Calculated properties

Ba2LaFeO6 (space group No. 225), V_Ba⁰ defect, 30-atom cell, μi = μi(pure element) | HSE (remark: not the ground state; doubtful: it includes the strain energy of another functional's geometry) | defect formation energy: 9.43 eV
B11 TiAu (space group P4/nmm), Ca substituting for Ti, 1 in 16 | r²SCAN | substitution energy: 1.61 eV
Ni4Pd3Al (space group No. 69) | GAM (remark: doubtful) | density of states within about 0.4 eV of the Fermi energy: 1.160 states/eV per atom
KCuTe, (11-20) film, about 11 Å thick (on the ordered crystal's own axes), with Cs for the outermost K | HSE | calculated smallest direct gap: 2.290 eV
HgSe (space group No. 36) | GGA-PBEsol | mean atomic volume: 28.9 Å³ per atom [lab value: HgSe (F-43m): volume 28.07 Å³/atom (diffraction)]
Cs4KCuO2Se (space group No. 123), I_Se defect, sublattice concentration 1/4 | r²SCAN (remark: doubtful: the moment doesn't fit the electron count, so bands are partly filled on this k-mesh) | net spin magnetic moment per cell: 0.750 μ_B | maximum spin magnetic moment on a single atom: 0.009 μ_B
ordered In1.5Al0.5O3 (space group No. 187), V_O⁰ defect (next to 4 In), 30 atoms per supercell | RS-DDH | calculated width of the largest electronic gap close to EF: 3.228 eV | calculated energy of the lowest unoccupied state relative to the highest occupied state: 3.228 eV
NiAgCu2 (100) (space group No. 139), 7.5 Å slab | TM (remark: doubtful: it includes the strain energy of another functional's geometry) | surface energy γ: 1.95 J/m²
HfZr7C4N (space group R3m) | HISS | mean atomic volume: 15.5 Å³ per atom
Sc2HfNiCu2Al3 (space group No. 8), V_Al⁰ defect (site 2 of 2), 27-atom cell, μi = μi(pure element) | GGA-PBEsol | defect formation energy: 2.82 eV
ordered Hf0.5Ti0.5Si2 (space group No. 22) | GGA-PBEsol | mean atomic volume: 14.8 Å³ per atom
ScAu (110) (space group No. 221), 9.5 Å slab | GGA-PBEsol | density of states within about 0.2 eV of the Fermi energy: 0.930 states/eV per atom
Fe2CoPtB2 (110) (space group No. 42), 7.4 Å slab | HSE (remark: doubtful) | WF: 4.45 eV
PdAuSnSb (space group P3m1), (11-20) surface, 4.2 Å film | r²SCAN | density of states within about 0.2 eV of the Fermi energy: 0.481 states/eV per atom
GdNbO4 (010) (space group No. 15), 16.5 Å slab | r²SCAN | maximum spin magnetic moment on a single atom: 6.934 μ_B
In4GaAs3Sb2 (space group R3m), (11-20) surface, 6.6 Å film | HSE12+SOC | calculated smallest direct gap: 1.205 eV